With GFN1-xTB (tight binding), we obtain for GeSi2 in P-3m1 (uniaxially strained by +2.4% along [1-100]) (remark: without LO-TO splitting) a highest phonon wavenumber at q = 0 (without LO–TO splitting) of 426 cm⁻¹.
With MACE-MPA-0 (machine-learned potential), we obtain for Sn2CdCuO6 in R3 an E_f of -1.39 eV per atom.
With SevenNet-l3i5+D3(BJ) (machine-learned potential), we obtain for zinc-blende gallium mononitride in F-43m an atomic volume of 11.5 Å^3/atom. As measured, GaN (P63mc) has a volume of 11.52 Å³/atom (diffraction).
With DFT (r2SCAN), we obtain for Sn2ScKO6 in Amm2 an E_f of -2.20 eV per atom.
Calculations on Ag2BiAsSnS6 in P312 with DFT (r2SCAN) yield an E_f of -0.22 eV per atom.
Calculations on V2MnAs2O10 in Fdd2 with PBE+U yield an a-axis lattice constant of 11.61 angstrom, a b-axis length of 16.99 angstrom and a lattice parameter c of 7.417 angstrom.
With r²SCAN+D4, we obtain for antimony tritelluride in R-3m (biaxially strained by +2% in the (0001) plane, cell otherwise fixed) a calculated band-gap energy of 0.33 eV. When unstrained Sb2Te3 (R-3m) is measured, the band gap is 0.3 eV (300 K).
With PET-MAD-S 1.6 (machine-learned potential), we obtain for beta-trisilicon tetranitride an atomic volume of 10.4 Å^3/atom. As measured, Si3N4 (P63/m) has a volume of 10.39 Å³/atom (200 K, diffraction).
Calculations on Cs2CaH2Cl2 in P4/mmm with WC yield an electron effective mass m* of 1.07 mₑ.
With SevenNet-l3i5 (machine-learned potential), we obtain for ZrHf in P-6m2 (+1% biaxial strain parallel to (0001)) a lowest zone-center optical phonon frequency (negative if imaginary) of 67.89 cm⁻¹.
Calculations on Bi4Mn2AlCa in Pmm2 with DFT-PBEsol yield a maximum atom-resolved spin moment of 3.177 μ_B.
Calculations on CdSnPBi in R3m with PET-OMat-S (machine-learned potential) yield an atomic volume of 32.9 Å^3/atom.
With MACE-MPA-0 (machine-learned potential), we obtain for MnSbSe2I in C2/m (+1.5% biaxial strain parallel to (001)) a strain energy of 2.003 meV/atom and a mean in-plane stress σ∥ (positive = tensile) of 0.742 GPa.
With PET-OMAD-S (machine-learned potential), we obtain for AlGaSb2 in Ima2 a polycrystalline longitudinal sound velocity of 4.164 km/s, a polycrystalline shear wave velocity of 2.378 km/s and a θD from the mean sound velocity of 256.6 K.
Calculations on AgCo in P4/mmm with PET-OMat-S (machine-learned potential) yield an E_f of 0.46 eV per atom.
Calculations on a two-dimensional crystal of titanium disulphide (at the lattice parameters of TiSe2) with HSEsol yield an ionisation energy of 6.41 eV.
With DFT-PBE, we obtain for zinc-blende aluminium arsenide in F-43m (uniaxially strained by -1.2% along [001]) a calculated band-gap energy of 1.39 eV. Experiment gives unstrained AlAs (F-43m) a band gap of 2.16 eV.
Calculations on Mo2W2TaC5 in P3m1 (sheared by +4.5% between the [1-100] and [0001] axes) with MACE-MPA-0 (machine-learned potential) yield a strain energy of 8.389 meV/atom and a tangential stress of 5.684 GPa.
With DFT-PBE, we obtain for a two-dimensional crystal of gallium monotelluride a hole effective mass (harmonic mean over directions) of 1.867 mₑ.
Calculations on CuS in P42/mmc (-0.5% uniaxial strain along [110]) with DFT-PBE yield a DOS near EF (about ±0.2 eV) of 0.398 states/eV per atom, an average vF of 6.139 10⁵ m/s, a strain energy of 0.017 meV/atom and a tension-positive uniaxial stress of -0.045 GPa.
With DFT-PBEsol, we obtain for Zn2SeTe in R3m (+2.4% biaxial strain in the (0001) plane) (remark: doubtful) a mean in-plane stress σ∥ (positive = tensile) of 2.498 GPa.
Calculations on HfGeO4 in C2/m with DFT-PBEsol yield a calculated minimum direct band gap of 3.726 eV.
Calculations on copper indium selenide in P3m1 with PET-MAD-S 1.6 (machine-learned potential) yield a bulk modulus B0 of 55 GPa. Experiment gives CuInSe2 (I-42d) a bulk modulus of 72 GPa (X-ray diffraction in a diamond anvil cell).
Calculations on inverse perovskite InLa3N with WC yield a DOS near EF (about ±0.2 eV) of 0.520 states/eV per atom.